Simulation summary

## ReTa₂P (I-42m, no. 121)
r2SCAN+rVV10 results
calculated VBM–CBM gap: 0.00 eV

## scheelite-type BaMoO4 (I41/a)
DFT-r2SCAN results
bulk modulus: 64 GPa
experimental value: bulk modulus 56 GPa (scheelite, high-pressure synchrotron powder X-ray diffraction)

## Sc4TeS5 (C2)
DFT-r2SCAN results
calculated min. direct gap: 1.50 eV

## π-SnS (P213)
r2SCAN+rVV10 results
density ρ: 4.99 g/cm^3
formation energy with respect to competing phases: 7 meV/atom
cohesive energy per atom: 3.79 eV per atom
experimental value: SnS (Pnma): cohesive energy 682 kJ/mol (heats of formation); SnS (orthorhombic, Pnma): density 5.08 g/cm³

## TiVB2C (R-3m)
DFT (LDA) results
net spin moment: 0.00 Bohr magnetons per atom

## Zn5Ga16Sn3SbAs23 (P1)
DFT-r2SCAN results
total density of states (TDOS) at EF: 0.16 per eV per atom

## CsNaF2 (Pnma)
r2SCAN+rVV10 results
volume per atom: 18.5 Å^3/atom

## Sc₂Pr₂BaO₇ (P4₂/mnm, no. 136)
r2SCAN+rVV10 results
volume per atom: 14.3 Å^3/atom